Calculated properties

According to PBE, cubic PbInLi2 (Fm-3m, No. 225) has a ρ of 6.618 g/cm³, an average nearest-neighbor distance of 3.014 angstrom, a lattice constant a of 6.960 angstrom and an average of the 8 shortest interatomic distances from the In site of 3.014 angstrom.

At the PBE level, orthorhombic Mg3Pd5 (Pbam, No. 55) shows a ρ of 7.933 g/cm³, an average nearest-neighbor distance of 2.683 angstrom, a lattice constant a of 5.517 angstrom, a lattice parameter b of 10.77 angstrom, a unit-cell parameter c of 4.264 angstrom and an average of the 12 shortest interatomic distances from the Mg site of 2.848 angstrom. When it is measured, a = 5.427, b = 10.588, c = 4.13 Å (powder X-ray diffraction, on the paper's own axes).

At the PBE level, rock-salt HfN (-3% uniaxial strain along [001]) shows a ρ of 13.98 g/cm³, an average nearest-neighbor distance of 2.199 angstrom, a minimum first-shell distance around Hf of 2.199 angstrom, a largest Hf–ligand distance in the first coordination shell of 2.280 angstrom and a mean transverse strain ε_trans of 0.571 %. In experiments on unstrained HfN (NaCl type, Fm-3m), the density is 13.6 g/cm³.

At the PBEsol level, cubic ZnLiN (F-43m, No. 216) (+1.6% biaxial strain in the (110) plane) shows a ρ of 4.882 g/cm³, an average nearest-neighbor distance of 2.103 angstrom, a minimum first-shell distance around N of 2.102 angstrom, a largest N–ligand distance in the first coordination shell of 2.140 angstrom and a relative change in the (110) interplanar spacing of -0.849 %. In experiments on unstrained ZnLiN (antifluorite type, F-43m), the density is 4.61 g/cm³.

At the r2SCAN level, orthorhombic ZrPN3 (Amm2, No. 38) shows a ρ of 3.756 g/cm³, an average nearest-neighbor distance of 1.730 angstrom, a lattice constant a of 2.977 angstrom, a lattice parameter b of 5.509 angstrom, a unit-cell parameter c of 8.854 angstrom and an average of the 5 shortest interatomic distances from the Zr site of 2.112 angstrom.

At the PBE level, trigonal SnIn5Li6 (P3m1, No. 156) shows a ρ of 4.805 g/cm³, an average nearest-neighbor distance of 2.946 angstrom, a lattice constant a of 4.969 angstrom, a unit-cell parameter c of 11.87 angstrom and an average of the 8 shortest interatomic distances from the Sn site of 3.023 angstrom.

According to PBE, orthorhombic HfO2 (Pbca, No. 61) (at 8 GPa) has a ρ of 10.26 g/cm³, an average nearest-neighbor distance of 2.081 angstrom and a minimum pair distance r_min around Hf sites of 2.040 angstrom. Experiment gives HfO2 (phase not stated) at ambient pressure a density of 10.1 g/cm³.

According to PBE, HfGeO4 (P4/mmm) has a ρ of 8.477 g/cm³, an average nearest-neighbor distance of 2.141 angstrom, a lattice constant a of 3.521 angstrom, a unit-cell parameter c of 4.980 angstrom and an average of the 8 shortest interatomic distances from the Ge site of 2.133 angstrom.

According to PBE, TaNb3CB3 (R3m) has a ρ of 8.745 g/cm³, an average nearest-neighbor distance of 2.281 angstrom, a lattice constant a of 3.228 angstrom, a unit-cell parameter c of 31.83 angstrom and an average of the 6 shortest interatomic distances from the B site of 2.295 angstrom.

According to PBEsol, NaLiTa2O6 (R3) has a ρ of 6.745 g/cm³, an average nearest-neighbor distance of 1.986 angstrom, a lattice constant a of 5.284 angstrom and a unit-cell parameter c of 14.90 angstrom.

According to PBE, orthorhombic ordered Mg0.5Hg0.25Zn0.25O (Imm2, No. 44) has a ρ of 6.645 g/cm³, an average nearest-neighbor distance of 2.069 angstrom, a lattice constant a of 4.213 angstrom, a lattice parameter b of 4.219 angstrom and a unit-cell parameter c of 21.29 angstrom.

According to PBEsol, hexagonal HgCsBr3 (P63mc, No. 186) has a ρ of 5.513 g/cm³, an average nearest-neighbor distance of 3.015 angstrom, a lattice constant a of 7.635 angstrom, a unit-cell parameter c of 6.841 angstrom and a minimum pair distance r_min around Hg sites of 2.814 angstrom.

At the PBEsol level, orthorhombic CoTiGe2 (Pmn21, No. 31) shows a ρ of 7.509 g/cm³, an average nearest-neighbor distance of 2.439 angstrom, a lattice constant a of 3.877 angstrom, a lattice parameter b of 5.711 angstrom, a unit-cell parameter c of 5.035 angstrom and an average of the 6 shortest interatomic distances from the Co site of 2.448 angstrom.

At the PBEsol level, tetragonal ordered Ca0.5Sr0.5O2 (I422, No. 97) shows a ρ of 4.270 g/cm³, an average nearest-neighbor distance of 1.834 angstrom, a lattice constant a of 4.858 angstrom, a unit-cell parameter c of 6.318 angstrom and an average of the 8 shortest interatomic distances from the Ca site of 2.529 angstrom.

According to PBE, monoclinic Sc2O3 (C2/m, No. 12) has a ρ of 3.455 g/cm³, an average nearest-neighbor distance of 2.018 angstrom, a lattice constant a of 13.17 angstrom, a lattice parameter b of 3.289 angstrom, a unit-cell parameter c of 6.329 angstrom and a lattice angle β of the conventional cell of 104.7 degrees. When Sc2O3 (Ia-3) is measured, the density is 3.864 g/cm³ (powder, given as specific gravity).

At the PBE level, tetragonal PdSrF4 (I4/mcm, No. 140) shows a ρ of 4.736 g/cm³, an average nearest-neighbor distance of 2.100 angstrom, a lattice constant a of 5.922 angstrom, a unit-cell parameter c of 10.80 angstrom and an average of the 8 shortest interatomic distances from the Sr site of 2.541 angstrom. When it is measured, the density is 5 g/cm³ (KBrF4 type, X-ray) and a = 5.793, c = 10.747 Å (KBrF4 type).